{"compound": "siderite (FeCO3)", "space_group": "R-3c", "method": "PET-OMat-S (machine-learned potential)", "volume [Å³ per atom]": 10.2, "observed": "volume 9.75 Å³/atom (diffraction)"}
{"compound": "WMo3N4", "space_group": "P-6m2", "method": "PET-MAD-S 1.6 (machine-learned potential)", "volume [Å³ per atom]": 10.1}